NbCoCu (Amm2), Mn substituting for Co (6-fold site), 1 in 12 | r²SCAN | lattice parameter a: 7.958 Å | lattice parameter b: 4.774 Å | lattice parameter c: 8.487 Å | average bond length at the dopant site (6 nearest neighbors): 2.457 Å | ΔV/V (per-atom volumes): 0.631 %
ilmenite-type calcium stannate | TM | calculated E_g: 3.29 eV [observed: band gap 4.4 eV (powder, optical absorption)]
rhombohedral Ag5Sn intermetallic (R32), Cu dopant on an Ag site (Cu_Ag) (next to 10 Ag and 2 Sn), 1/20 substitution | r²SCAN+SOC (remark: doubtful: it includes the strain energy of another functional's geometry) | substitution energy E_sub: 0.38 eV
L12 TiPd3 (Pm-3m), Li substituting for Ti, 1 in 8 | r²SCAN (remark: doubtful: the average over energy may be far from the value at the Fermi level itself, and can even change the other way) | DOS near E_F (about ±0.4 eV): 0.388 states/eV per atom
orthorhombic InGa3N4 (indium gallium nitride) (Pmm2), neutral N vacancy defect (Vac_N) (next to 2 Ga and 2 In), cell size N_atoms = 32 | PBEsol (remark: doubtful) | total spin magnetic moment of the cell: 0.105 μB | largest local spin magnetic moment μ_spin: 0.006 μB
cubic TiVMoCo intermetallic (F-43m) | PBEsol | VRH Poisson's ratio: 0.299 | v_L (polycrystal): 6.626 km s⁻¹ | transverse acoustic velocity v_T in polycrystalline form: 3.546 km s⁻¹ | Θ_D (elastic): 498.8 K
Al4PSb3 (R3m) | HSE06 | calculated largest eigenvalue gap in the neighborhood of the Fermi level: 0.975 eV | calculated energy separation between the highest filled and lowest empty states: 0.975 eV
rhombohedral Ta2W2O11 (tantalum tungsten oxide) (R-3m), ultrathin sheet, layer count 2 | r²SCAN+D3(BJ) | calculated E_g: 3.42 eV
NaLuRuH6 (F-43m), neutral Lu vacancy, 36-atom cell | BLYP | total spin magnetic moment of the cell: 2.998 μB | largest local spin magnetic moment μ_spin: 0.632 μB
tetragonal La10Co2InSn intermetallic (I4/mmm) | SG4 | DOS near E_F (about ±0.4 eV): 1.169 states/eV per atom
triclinic Hf2ScNb5C8 (hafnium scandium niobium carbide) (P1), close dopant pair | r²SCAN+SOC (remark: doubtful: it includes the strain energy of another functional's geometry) | pairwise interaction energy ΔE_int (positive = repulsive): -0.085 eV
orthorhombic TaWMo2 intermetallic (Immm) | PBEsol | transverse acoustic velocity v_T in polycrystalline form: 2.905 km s⁻¹ | Θ_D (elastic): 384.3 K
orthorhombic NiCu3 intermetallic (Pmmn), (001)-oriented surface, t_film = 12.9 Å | LDA (remark: doubtful: it includes the strain energy of another functional's geometry) | surface energy σ: 1.98 J/m2
orthorhombic Cu2HgSiSe2Te2 (Fmm2) | HISS | calculated direct band gap: 1.155 eV
Ti2Cr2AlC3 (P63/mmc) | PBEsol | DOS near E_F (about ±0.4 eV): 0.556 states/eV per atom | spin polarization near E_F: 18.52 % | largest local spin magnetic moment μ_spin: 0.790 μB
rhombohedral BaAuZnIn intermetallic (R3m), (11-20)-oriented surface, t_film = 11.4 Å | r²SCAN | average nearest-neighbor distance: 2.847 Å | film thickness (nucleus to nucleus): 10.02 Å | shortest interatomic distance: 2.598 Å